Volume: theory against experiment

C5H10CuO6 (P21): calculated: r2SCAN+rVV10 8.19 Å³/atom | expt.: 8.63 Å³/atom (294 K, diffraction)
HoNi2B2 (C2/c): calculated: r²SCAN 11.84 Å³/atom | expt.: 12.08 Å³/atom (diffraction)
Ti5Re24 (I-43m): calculated: r²SCAN 15.23 Å³/atom | expt.: 15.28 Å³/atom (diffraction)
DyPS4 (I41/acd): calculated: r²SCAN 22.82 Å³/atom | expt.: 22.92 Å³/atom (diffraction)